{"formula": "VMnPd6", "sg": "#123", "case": "pressurized to 10 GPa", "xc": "DFT (PBEsol)", "transverse sound velocity v_t of the polycrystalline aggregate [km/s]": 2.961, "Debye temperature from elastic constants [K]": 414.1}
{"formula": "ZrTiMn2Co2", "sg": "#7", "xc": "MACE-MPA-0 (machine-learned potential)", "transverse sound velocity v_t of the polycrystalline aggregate [km/s]": 2.592, "Debye temperature from elastic constants [K]": 364.1}
{"formula": "Ag2Sb2MnSe6", "sg": "#15", "xc": "MACE-MPA-0 (machine-learned potential)", "transverse sound velocity v_t of the polycrystalline aggregate [km/s]": 1.463, "Debye temperature from elastic constants [K]": 165.8}
{"formula": "La3Co7Pd2", "sg": "#166", "xc": "DFT (PBEsol)", "transverse sound velocity v_t of the polycrystalline aggregate [km/s]": 1.360, "Debye temperature from elastic constants [K]": 184.4}
{"formula": "AlPS2Se2", "sg": "#1", "xc": "DFT (r2SCAN)", "transverse sound velocity v_t of the polycrystalline aggregate [km/s]": 2.284, "Debye temperature from elastic constants [K]": 258.0}
{"formula": "MnFe2MgN", "sg": "P4/mmm", "xc": "DFT-LDA", "remark": "doubtful", "transverse sound velocity v_t of the polycrystalline aggregate [km/s]": 4.495, "Debye temperature from elastic constants [K]": 685.4}
{"formula": "UGeS", "sg": "#129", "xc": "DFT (PBEsol)", "transverse sound velocity v_t of the polycrystalline aggregate [km/s]": 2.737, "Debye temperature from elastic constants [K]": 339.6}
{"formula": "B2AsN", "sg": "P-4m2", "xc": "DFT (r2SCAN)", "transverse sound velocity v_t of the polycrystalline aggregate [km/s]": 5.920, "Debye temperature from elastic constants [K]": 918.9}
{"formula": "Ca2LaBiO6", "sg": "#12", "xc": "DFT (PBEsol)", "transverse sound velocity v_t of the polycrystalline aggregate [km/s]": 2.879, "Debye temperature from elastic constants [K]": 389.3}
{"formula": "Mn2Mo3Pt2Ni3", "sg": "#123", "case": "in the Mn2Fe3Pt2Ni3 lattice", "xc": "DFT (PBEsol)", "transverse sound velocity v_t of the polycrystalline aggregate [km/s]": 3.112, "Debye temperature from elastic constants [K]": 450.4}
{"formula": "Pd3PtNi6", "sg": "#8", "case": "Cm ordered phase, 41% dissimilar pairs", "xc": "PET-OMat-S (machine-learned potential)", "transverse sound velocity v_t of the polycrystalline aggregate [km/s]": 2.436, "Debye temperature from elastic constants [K]": 348.4}
{"formula": "RuGa2", "sg": "#123", "xc": "DFT (PBEsol)", "transverse sound velocity v_t of the polycrystalline aggregate [km/s]": 3.008, "Debye temperature from elastic constants [K]": 391.8, "observed": "RuGa2 (orthorhombic TiSi2 type, Fddd): Debye temperature = 450 K (ceramic, from elastic constants, ultrasonic pulse echo)"}
{"formula": "Ir3NiSi2", "sg": "#69", "xc": "MACE-MPA-0 (machine-learned potential)", "transverse sound velocity v_t of the polycrystalline aggregate [km/s]": 2.473, "Debye temperature from elastic constants [K]": 338.6}
{"formula": "FeIr8", "sg": "I4/mmm", "xc": "DFT (PBEsol)", "transverse sound velocity v_t of the polycrystalline aggregate [km/s]": 3.255, "Debye temperature from elastic constants [K]": 448.6}
{"formula": "AuPdNiGa", "sg": "#47", "xc": "DFT (PBEsol)", "remark": "doubtful: it relaxed to a cell whose proportions differ from the given one's by over 8%", "transverse sound velocity v_t of the polycrystalline aggregate [km/s]": 2.324, "Debye temperature from elastic constants [K]": 322.7}
{"formula": "EuAuP", "sg": "#119", "xc": "DFT (r2SCAN)", "transverse sound velocity v_t of the polycrystalline aggregate [km/s]": 1.931, "Debye temperature from elastic constants [K]": 228.5}
{"formula": "Ba2SrCaS4", "sg": "#2", "xc": "PET-OMat-S+D3(BJ) (machine-learned potential)", "transverse sound velocity v_t of the polycrystalline aggregate [km/s]": 2.783, "Debye temperature from elastic constants [K]": 300.3}
{"formula": "SrFeAl2", "sg": "P21/m", "xc": "DFT (PBEsol)", "transverse sound velocity v_t of the polycrystalline aggregate [km/s]": 2.730, "Debye temperature from elastic constants [K]": 329.1}
{"formula": "CsMnFeCl6", "sg": "#162", "xc": "MACE-MPA-0 (machine-learned potential)", "transverse sound velocity v_t of the polycrystalline aggregate [km/s]": 1.602, "Debye temperature from elastic constants [K]": 167.5}
{"formula": "BeZnSi2As4", "sg": "#5", "xc": "MACE-MPA-0 (machine-learned potential)", "transverse sound velocity v_t of the polycrystalline aggregate [km/s]": 2.928, "Debye temperature from elastic constants [K]": 353.2}
{"formula": "Ca3HgO", "sg": "#221", "case": "in the Ca3ZnO lattice", "xc": "DFT (r2SCAN)", "remark": "doubtful", "transverse sound velocity v_t of the polycrystalline aggregate [km/s]": 2.665, "Debye temperature from elastic constants [K]": 313.3}
{"formula": "La4BiAs2Te", "sg": "#2", "xc": "PET-OMat-S (machine-learned potential)", "transverse sound velocity v_t of the polycrystalline aggregate [km/s]": 2.147, "Debye temperature from elastic constants [K]": 222.9}
{"formula": "ordered Ba0.25Ca0.75Se", "sg": "#139", "xc": "PET-OMAD-S (machine-learned potential)", "transverse sound velocity v_t of the polycrystalline aggregate [km/s]": 2.578, "Debye temperature from elastic constants [K]": 279.9}
{"formula": "K2AgAuS2", "sg": "#12", "xc": "DFT (PBEsol)", "transverse sound velocity v_t of the polycrystalline aggregate [km/s]": 1.426, "Debye temperature from elastic constants [K]": 159.1}
{"formula": "Mg3Co4Ga", "sg": "P4/mmm", "xc": "DFT (r2SCAN)", "remark": "doubtful: it relaxed to a cell whose proportions differ from the given one's by over 8%", "transverse sound velocity v_t of the polycrystalline aggregate [km/s]": 3.517, "Debye temperature from elastic constants [K]": 484.9}
{"formula": "Fe4CoNi15", "sg": "P4/mmm", "xc": "DFT (PBEsol)", "transverse sound velocity v_t of the polycrystalline aggregate [km/s]": 3.468, "Debye temperature from elastic constants [K]": 524.9}
{"formula": "CaMg2CdTe3Se", "sg": "#63", "xc": "PET-OMat-S (machine-learned potential)", "transverse sound velocity v_t of the polycrystalline aggregate [km/s]": 2.248, "Debye temperature from elastic constants [K]": 246.4}
{"formula": "Fe4Ir2GaSi", "sg": "#115", "xc": "DFT (r2SCAN)", "transverse sound velocity v_t of the polycrystalline aggregate [km/s]": 2.262, "Debye temperature from elastic constants [K]": 326.4}
{"formula": "Ba2Cu2Cd2O5", "sg": "#12", "xc": "DFT (r2SCAN)", "transverse sound velocity v_t of the polycrystalline aggregate [km/s]": 1.871, "Debye temperature from elastic constants [K]": 252.8}
{"formula": "Sc2TaMn", "sg": "#44", "xc": "DFT (r2SCAN)", "transverse sound velocity v_t of the polycrystalline aggregate [km/s]": 2.855, "Debye temperature from elastic constants [K]": 357.5}
{"formula": "MgHgZn2Te4", "sg": "#39", "xc": "PET-OMAD-S+D3(BJ) (machine-learned potential)", "transverse sound velocity v_t of the polycrystalline aggregate [km/s]": 1.601, "Debye temperature from elastic constants [K]": 173.2}
{"formula": "CrRu2ZnN", "sg": "#123", "xc": "DFT (r2SCAN)", "transverse sound velocity v_t of the polycrystalline aggregate [km/s]": 3.647, "Debye temperature from elastic constants [K]": 522.4}